Simulation summary

compound, symmetry, system, method, remark, result, measured
lanthanum hexaboride, Pm3̄m, "point defect Y_{La}, 1 in 8", PBE, -, DOS near EF (about ±0.4 eV) 0.119 states/eV per atom, -
niobium pyrophosphate, Pa3̄, "point defect Bi_{Nb}, 1 in 4", PBEsol, doubtful, DOS near EF (about ±0.4 eV) 0.252 states/eV per atom, -
WReO₆, P4/mmm, "point defect Ta_{W}, 1 in 4", r2SCAN, doubtful, DOS near EF (about ±0.4 eV) 0.155 states/eV per atom, -
In₂Bi, P6₃/mmc, -, RPBE, -, DOS near EF (about ±0.4 eV) 0.449 states/eV per atom, -
L10 CoPt, P4/mmm, -, PBEsol, -, "DOS near EF (about ±0.4 eV) 1.184 states/eV per atom; spin polarization P close to the Fermi level -54.09 %; largest single-site spin moment (m_max) 1.843 μB; Drude ħω_p (rms average over x, y and z) 7.058 eV; Drude plasma frequency for light polarized in the basal plane 7.275 eV; ħω_p,c 6.600 eV", "ordered moment = 1.7 μB (for Co, on a powder)"
Hf₃Nb₂C₅, C2/m, "point defect B_{C} (site 3 of 3), 1 in 15", PBEsol, doubtful: it relaxed to a cell whose proportions differ from the given one's by over 8%, DOS near EF (about ±0.4 eV) 0.275 states/eV per atom, -
BC8 germanium, -, "point defect v_{Ge}×, 32-atom cell", r2SCAN, -, DOS near EF (about ±0.4 eV) 0.201 states/eV per atom, -
TiMoS₄, P6̄m2, "point defect As_{S} (next to 3 Mo), 1 in 16", r²SCAN+D3(BJ), -, DOS near EF (about ±0.4 eV) 0.361 states/eV per atom, -
MnCo₄Ni₃, P4̄m2, "point defect Cu_{Ni} (next to 8 Co, 2 Mn and 2 Ni), 16.7% Cu", PBE, -, DOS near EF (about ±0.4 eV) 1.183 states/eV per atom; spin polarization P close to the Fermi level -43.02 %; net spin magnetisation per cell 21.95 μB; largest single-site spin moment (m_max) 3.043 μB, -
LiAlSi, P4/nmm, -, RPBE+D3, -, DOS near EF (about ±0.4 eV) 0.164 states/eV per atom, -
PtNiAl2, I4/mmm, -, LDA, -, DOS near EF (about ±0.4 eV) 0.406 states/eV per atom, -
L10 PdAu, -, "point defect Li_{Pd}, 1 in 16", r2SCAN, doubtful, DOS near EF (about ±0.4 eV) 0.561 states/eV per atom, -
Li3AgPd2H4, Amm2, -, r2SCAN, -, DOS near EF (about ±0.4 eV) 0.090 states/eV per atom; Li₂PdH₂–Ag₂PdH₂ mixing energy (I4/mmm endmembers as reference) -4.220 meV/atom, -
FeNiB, Fmmm, -, vdW-DF-cx, -, DOS near EF (about ±0.4 eV) 0.853 states/eV per atom; spin polarization P close to the Fermi level -17.06 %; largest single-site spin moment (m_max) 1.736 μB, -
titanium monosilicide, Cmmm, "point defect Hf_{Ti}, 6.25% Hf", r2SCAN, -, DOS near EF (about ±0.4 eV) 0.546 states/eV per atom, -
LuAl₃, P6₃/mmc, -, LAK, -, DOS near EF (about ±0.4 eV) 0.327 states/eV per atom, -
Pt₃TeSe₅, P3m1, "point defect Al_{Pt} (site 2 of 3), 1 in 12", r²SCAN+D3(BJ), -, DOS near EF (about ±0.4 eV) 0.181 states/eV per atom, -
ordered AlP₀.₅As₀.₅, R3̄m, -, PBE+D3(BJ), -, DOS near EF (about ±0.4 eV) 0.323 states/eV per atom, -
alpha-SnO, P4/nmm, "N substituting for O, under +1.2% of biaxial strain in the (001) plane, 25% N", r²SCAN+rVV10, -, DOS near EF (about ±0.4 eV) 0.190 states/eV per atom, -
Ga₂Al₂N₃P, P3m1, "point defect S_{P}, 1 in 4", PBE, -, DOS near EF (about ±0.4 eV) 0.102 states/eV per atom, -
ZrTa2C3, P-3m1, -, SCAN, -, DOS near EF (about ±0.4 eV) 0.273 states/eV per atom, -
Hf₂Zr₃Pb, P6̄m2, -, PBE, -, DOS near EF (about ±0.4 eV) 0.879 states/eV per atom, -
MoSiC₂, P4̄m2, "point defect B_{C}, 6.25% B", r2SCAN, -, DOS near EF (about ±0.4 eV) 0.565 states/eV per atom, -
RuO2, P42/mnm, "F substituting for O, 1 in 16", r2SCAN, "doubtful: the average over energy may be far from the value at the Fermi level itself, and can even change the other way", DOS near EF (about ±0.4 eV) 0.551 states/eV per atom, -